DFT results

| compound | space group | measured | method | mean atomic volume [Å³ per atom] |
|---|---|---|---|---|
| Y$_2$CaSe$_2$S$_2$ | P2/m, #10 | - | r2SCAN+rVV10 | 26.7 |
| Ga$_4$IrCo$_3$ | I4/mmm, #139 | - | DFT (r2SCAN) | 12.3 |
| C13H21NO2 | P-1 | - | r2SCAN+rVV10 | 8.1 |
| cesium dihydrogen phosphate | P2$_1$/c, #14 | CsH2PO4 (P21/m): volume = 14.67 Å³/atom (diffraction) | DFT (r2SCAN) | 14.7 |
| InNa$_2$Rb$_3$F$_9$ | P$\bar{3}$m1, #164 | - | DFT (r2SCAN) | 16.4 |
| GaCa | Cmcm, #63 | - | DFT (r2SCAN) | 25.7 |
| V2IrN | R3m | - | DFT (r2SCAN) | 11.2 |
| Sr2PaNpO6 | P21/c | - | r2SCAN+U | 16.3 |
| Ni$_5$USi$_3$ | Pnma, #62 | - | DFT (r2SCAN) | 12.9 |
| SnThS | P4/nmm, #129 | - | DFT (r2SCAN) | 24.9 |
| CsYFe2Cl8 | P-1 | - | r2SCAN+U+rVV10 | 27.5 |
| NbFeNiRh | Pmmm | - | DFT (r2SCAN) | 13.3 |